First-principles data

## CuSnO2 in P4mm
PBE+D3(BJ) results
remark: without LO-TO splitting
highest Γ-point phonon frequency: 529 1/cm

## ordered Cd0.5Hg0.5S in No. 115
r²SCAN results
remark: without LO-TO splitting
highest Γ-point phonon frequency: 279 1/cm

## AsGa3N2Sb2 in No. 8
MACE-MPA-0 (machine-learned potential) results
remark: without LO-TO splitting
highest Γ-point phonon frequency: 390 1/cm

## In4AlSbAs6 in No. 21
PET-OMAD-S (machine-learned potential) results
remark: without LO-TO splitting
highest Γ-point phonon frequency: 315 1/cm

## CaI2 in No. 58, under uniaxial strain of +0.8% in the [010] direction
r²SCAN results
remark: without LO-TO splitting
highest Γ-point phonon frequency: 190 1/cm

## Li6SbBi in No. 166
GGA-PBE results
remark: without LO-TO splitting
highest Γ-point phonon frequency: 418 1/cm

## AlBAsSb in No. 160
PET-OMAD-S (machine-learned potential) results
remark: without LO-TO splitting
highest Γ-point phonon frequency: 594 1/cm

## Cd3Mg3S5Se in No. 8
PET-OMat-S (machine-learned potential) results
remark: without LO-TO splitting
highest Γ-point phonon frequency: 348 1/cm

## AuCuO in Cmme
GGA-PBE results
remark: without LO-TO splitting
highest Γ-point phonon frequency: 647 1/cm

## ordered Sn0.25Ge0.25Si0.5O2 in No. 44
rigid-ion Morse (force field) results
remark: without LO-TO splitting
highest Γ-point phonon frequency: 1025 1/cm

## Li2CdSnPb2 in No. 160
GGA-PBE results
remark: without LO-TO splitting
highest Γ-point phonon frequency: 285 1/cm

## ordered HgSe0.8Te0.2 in No. 119, under uniaxial strain of -1% in the [001] direction
MACE-MPA-0 (machine-learned potential) results
remark: without LO-TO splitting
highest Γ-point phonon frequency: 152 1/cm

## beta-Ge3N4
GGA-PBE results
remark: without LO-TO splitting
highest Γ-point phonon frequency: 867 1/cm
experiment: Ge3N4 (Fd-3m): highest zone-centre phonon = 854 cm⁻¹ (polycrystal, Raman)

## HfW3Si3Ge in No. 6
PET-OMat-S (machine-learned potential) results
remark: without LO-TO splitting
highest Γ-point phonon frequency: 450 1/cm

## Ta4Al3C6 in No. 194
MACE-MPA-0 (machine-learned potential) results
remark: without LO-TO splitting
highest Γ-point phonon frequency: 874 1/cm

## MgSiN2 in R-3m
GGA-PBEsol results
remark: without LO-TO splitting
highest Γ-point phonon frequency: 765 1/cm
experiment: MgSiN2 (wurtzite-derived orthorhombic, Pna21): highest zone-centre phonon = 1026 cm⁻¹ (powder, Raman)

## tetragonal BaTiO3, ε_biax = +1.5% in the (100) plane
GGA-PBEsol results
remark: without LO-TO splitting
highest Γ-point phonon frequency: 532 1/cm
experiment: unstrained BaTiO3 (P4mm): highest zone-centre phonon = 519 cm⁻¹ (polycrystal, Raman)

## Al2AsSb in P3m1
SevenNet-0 (machine-learned potential) results
remark: without LO-TO splitting
highest Γ-point phonon frequency: 311 1/cm

## PtPdFe2 in C2/m
SevenNet-0 (machine-learned potential) results
remark: without LO-TO splitting
highest Γ-point phonon frequency: 234 1/cm

## ordered AlP0.25As0.75 in No. 8
GFN1-xTB (tight binding) results
remark: without LO-TO splitting
highest Γ-point phonon frequency: 402 1/cm

## Cu3Au-type MnPt3
GGA-PBEsol results
remark: without LO-TO splitting
highest Γ-point phonon frequency: 210 1/cm

## NiAl2 in No. 164, (0001)-plane biaxial strain: +1.5%, cell clamped out of plane
MEAM (force field) results
remark: without LO-TO splitting
highest Γ-point phonon frequency: 314 1/cm

## 2H-WSe2
optB88-vdW results
remark: without LO-TO splitting
highest Γ-point phonon frequency: 296 1/cm
experiment: highest zone-centre phonon = 310 cm⁻¹ (resonant Raman scattering)

## fluorite-type CoSi2, (001)-plane biaxial strain: +2%, cell clamped out of plane
DFT-LDA results
remark: without LO-TO splitting
highest Γ-point phonon frequency: 332 1/cm

## HgZnF4 in I41/amd
SevenNet-0 (machine-learned potential) results
remark: without LO-TO splitting
highest Γ-point phonon frequency: 398 1/cm

## SnZnTe2, sheet
PET-MAD-S 1.6 (machine-learned potential) results
remark: without LO-TO splitting
highest Γ-point phonon frequency: 211 1/cm

## ordered GaP0.6As0.4 in No. 8
GFN1-xTB (tight binding) results
remark: without LO-TO splitting
highest Γ-point phonon frequency: 326 1/cm

## Mg2Cd2CaZnSe6 in No. 8
MACE-MPA-0+D3(BJ) (machine-learned potential) results
remark: without LO-TO splitting
highest Γ-point phonon frequency: 292 1/cm

## tetradymite-type Sb2SeTe2, (0001)-plane biaxial strain: +3%, cell clamped out of plane
PBE+D3(BJ) results
remark: without LO-TO splitting
highest Γ-point phonon frequency: 169 1/cm
experiment: unstrained Sb2SeTe2 (rhombohedral tetradymite-type, R-3m): highest zone-centre phonon = 168 cm⁻¹ (300 K, polarised micro-Raman)

## YPb2TaO6 in No. 38, under uniaxial strain of +4.5% in the [010] direction
GGA-PBE results
remark: without LO-TO splitting
highest Γ-point phonon frequency: 781 1/cm

## ordered Cd0.5Hg0.5Te in No. 156
PET-OMAD-S (machine-learned potential) results
remark: without LO-TO splitting
highest Γ-point phonon frequency: 143 1/cm

## ScTeCl, nanosheet
GGA-PBEsol results
remark: without LO-TO splitting
highest Γ-point phonon frequency: 454 1/cm